HfZrTiN (hafnium zirconium titanium nitride) (Cm) (1 + 1 superlattice) was studied in DFT-PBEsol, where its E_form equals -1.01 eV atom⁻¹.
Within DFT-PBEsol, tantalum monoarsenide (Pnma) is found to have an atomic volume of 17.3 Å3/atom.
Experiment gives NaTaO3 (Pnma) a volume of 11.74 Å³/atom (diffraction). sodium tantalum oxide (R3c) was studied in SevenNet-l3i5 (machine-learned potential), where its atomic volume equals 12.2 Å3/atom.
Within MGGAC, intermetallic TaNbNi₃ (P2₁/m) (2 + 2 superlattice) is found to have a calculated band gap of 0.00 eV.
Within PBEsol+DMFT, intermetallic Y₂Cr₂In (Cmmm) is found to have a largest long-lived d-shell local moment in the paramagnetic state of 0.535 Bohr magnetons, a max. d-shell μ_inst of 2.156 Bohr magnetons and a quasiparticle mass renormalisation of 1.316.
intermetallic Cu₅Pt₅InPb (Pmmm) (1 + 1 superlattice) was studied in SOGGA (remark: doubtful: it includes the strain energy of another functional's geometry), where its E_form equals -0.15 eV atom⁻¹.
Within SevenNet-l3i5 (machine-learned potential), S₂SeSnTeZr (Cc) (1 + 1 superlattice) is found to have an E_form of -0.79 eV atom⁻¹.
Nb4FeCu (P4/mbm) (2 + 2 superlattice) was studied in DFT-PBEsol, where its atomic volume equals 15.4 Å3/atom.
intermetallic TaTiRu₂ (Pmma) (1 + 1 superlattice) was studied in hybrid DFT (HSE06), where its calculated band gap equals 0.00 eV.
Ti2Pt2CuPdAu2 (P-4m2) (1 + 1 superlattice) was studied in SevenNet-l3i5 (machine-learned potential), where its E_form equals -0.57 eV atom⁻¹.
Within PET-OMat-S+D3(BJ) (machine-learned potential), BeAl2Te4 (I-4) is found to have an E_form of -0.36 eV atom⁻¹.
NbWB₄ (niobium tungsten boride) (R3m) (1 + 1 superlattice) was studied in DFT (r2SCAN), where its atomic volume equals 9.5 Å3/atom.
Within rev-vdW-DF2, a 2D form of CaClSTl (two layers, turned 180°, Tl over S) is found to have a bilayer binding energy of 0.168 J/m2.
CsBiTe₂ (cesium bismuth telluride) (R3m) was studied in DFT (r2SCAN), where its E_form equals -0.73 eV atom⁻¹.
ordered SnMo₀.₅W₀.₅O₄ (Pmm2) (2 + 2 superlattice) was studied in WC (remark: doubtful: it includes the strain energy of another functional's geometry), where its E_form equals -1.73 eV atom⁻¹.
Within rev-vdW-DF2, MnNiSSe (P4̄m2) (4 + 4 superlattice) is found to have a spectral reflectance at 589 nm of 41.14 %, a refractive index n (λ = 589 nm) of 2.858, a k at 589 nm of 2.130, a refractive index n (λ = 193 nm) of 1.555 and a k at 193 nm of 1.409.